Computed values

vanadium molybdenum phosphide V₃MoP₄ (P6̄m2)
functional: PBEsol
300 K nanowire resistivity for a square cross section 8 nm on a side: 34.1 uOhm cm

TiP₂S₇ (C2)
functional: r2SCAN+rVV10
theoretical density: 2.22 g/cm3
decomposition energy ΔEd (compound minus competing phases): 3 meV per atom
atomisation energy per atom: 3.97 eV per atom

4H-CdI2 (P63mc)
functional: HSE06+D3
computed electronic band gap: 3.11 eV
measured: band gap 3.47 eV (an indirect gap, at an unstated temperature, from the absorption edge)

beryllium titanate (R3c)
functional: r2SCAN
maximum thickness-extensional electromechanical coupling k_t²: 19.6 %
maximum longitudinal piezoelectric strain coefficient: 28.9 pC/N
maximum longitudinal piezoelectric constant e33: 8.41 C m⁻²
maximum e31,f: 3.62 C m⁻²
piezoelectric voltage coefficient g33 along the direction of its maximum: 22.8 mV m/N
(e31,f²/ε)_max: 9.3 GPa

lithium aluminate (I4₁/amd)
functional: r2SCAN
computed electronic band gap: 7.05 eV

sodium gold arsenide Na₂AuAs (Cmcm)
functional: r2SCAN
ε_elec from r2SCAN: 13.20

AlSi3As (Cc)
functional: r2SCAN
me*: 0.34 m_e

silver bismuth indium telluride Ag₂BiInTe₄ (I4̄2m)
functional: r2SCAN
ε∞: 10.37

silver magnesium scandium iodide AgMgScI₆ (R3)
functional: r2SCAN+rVV10
magnetic moment: 0.00 μB/atom

ZrLuCN (P4/mmm)
functional: phonons alone in PBEsol, at 300 K
electron MFP at 300 K: 32.2 nm

La3Mg2Si4B6 (Amm2)
functional: r2SCAN
theoretical density: 4.42 g/cm3
decomposition energy ΔEd (compound minus competing phases): 37 meV per atom
atomisation energy per atom: 5.33 eV per atom
density of states at the Fermi level: 0.17 per eV per atom

sodium niobium sulfide NaNbS₂ (P6₃/mmc)
functional: r2SCAN
volume: 17.8 Å^3/atom
measured: volume 17.81 Å³/atom (diffraction)

NaNO (P-1)
functional: r2SCAN, of the electrons alone, at long wavelengths
refractive index: 1.607
birefringence magnitude: 0.350

calcium lead hydride Ca₃PbH₄ (P4/mmm)
functional: r2SCAN
volume: 17.2 Å^3/atom

dysprosium osmium boride DyOsB₂ (Pnma)
functional: r2SCAN
remark: 4f levels left out
computed electronic band gap: 0.00 eV

lithium thallium gallium fluoride LiTl₂GaF₆ (R3̄m)
functional: r2SCAN
theoretical density: 7.04 g/cm3
decomposition energy ΔEd (compound minus competing phases): -10 meV per atom
atomisation energy per atom: 4.01 eV per atom

MoSnO₃F₂ (P1)
functional: r2SCAN with independent particles and HSE06's gap, at 589 nm
optical birefringence at λ = 589 nm (provided ħω is below the direct bandgap): 0.285
n at 589 nm (for ħω < direct Eg): 2.17

C14 Laves phase Tc₂Sc
functional: PBEsol
ρel-ph (T = 300 K, lowest-resistivity direction): 67.78 uOhm cm
resistivity anisotropy ρ_max/ρ_min: 1.19
phonon-limited electrical resistivity at 77 K from the Ziman formula: 12.31 uOhm cm
temperature coefficient of the phonon-limited resistivity at 300 K: 0.36 % per K
Drude transport lifetime τtr at T = 300 K: 3.5 fs
plasma frequency (PBEsol): 4.27 eV

MgHfBi intermetallic (I4/mmm)
functional: r2SCAN
root mean square Fermi velocity: 6.73 10⁵ m/s
ratio of the second-smallest to the smallest plasma frequency: 4.7

Hg₃CeSe₂F₆ (P321)
functional: r2SCAN+D4
theoretical density: 7.90 g/cm3
decomposition energy ΔEd (compound minus competing phases): -24 meV per atom

Pt₂InBi intermetallic (P6̄m2)
functional: phonons alone in r2SCAN, at 300 K
r2SCAN electron mean free path at 300 K: 10.9 nm

Ag2TaVO6 (R3)
functional: r2SCAN
ε_elec from r2SCAN: 6.89

HgGeTeO6 (P312)
functional: HSE06
computed electronic band gap: 2.35 eV

strontium antimonide SrSb₂ (P2₁/m)
functional: r2SCAN+rVV10
volume: 31.8 Å^3/atom

indium(I) chloride (Cmcm)
functional: a calculation of masses (PBEsol's bands fitted to HSE06's, without spin-orbit coupling)
n-type Fermi surface complexity factor Nv*K* from HSE06: 2.1
electron density-of-states effective mass (HSE06): 0.47 m_e
smallest principal electron effective mass (HSE06): 0.18 m_e
me* (HSE06, heaviest direction): 0.39 m_e
minimum vertical separation between the two lowest conduction bands near the CBM (HSE06): 1.14 eV
assured electron complexity factor (HSE06): 2.1

Sc7Ru6Cl2 (I4/mmm), wavelength: 633, thickness: 10
functional: r2SCAN+rVV10, for the best-conducting or the mean polarisation
energy of the lowest-lying plasmon mode for the most conducting or the mean polarization: 10.85 eV

lithium strontium arsenide LiSrAs (P6̄m2), temperature: 300, grain: 50
functional: Boltzmann equation in PET-MAD, on a structure that the potential relaxed and DFT didn't
κC/(κP + κC) at 300 K (phonon BTE, ML potential): 1 %
Γ_4ph/Γ_total of heat-carrying modes (300 K, BTE, ML potential): 28 %
phonon mean free path at 50% cumulative lattice thermal conductivity at 300 K (BTE, machine-learning potential): 14.6 nm
average lattice thermal conductivity at 300 K for a grain size of 50 nm (BTE, machine-learning potential): 2.84 W/(m·K)

thallium copper selenide Tl₃Cu₂Se₃ (P4mm)
functional: r2SCAN
theoretical density: 8.24 g/cm3
decomposition energy ΔEd (compound minus competing phases): 45 meV per atom
atomisation energy per atom: 3.03 eV per atom
density of states at the Fermi level: 0.31 per eV per atom

Au3Bi (Pm-3n)
functional: r2SCAN
magnetic moment: 0.00 μB/atom

potassium thallium telluride KTlTe₃ (Imm2)
functional: r2SCAN+rVV10
computed electronic band gap: 0.81 eV

SnGeOF2 (C2/m)
functional: the Bethe-Salpeter equation (on r2SCAN's bands)
Bethe-Salpeter binding energy Eb of the first singlet exciton: 0.431 eV
energy of the first bright exciton relative to the lowest singlet exciton: 80 meV
energy difference ΔE between the first non-dark singlet state and the lowest singlet state: 80 meV
E(S1) − E(T1): 554.4 meV

Nb2InC MAX phase (P63/mmc)
functional: r2SCAN, for the best-conducting or the mean polarisation
energy of the lowest-lying plasmon mode for the most conducting or the mean polarization: 17.50 eV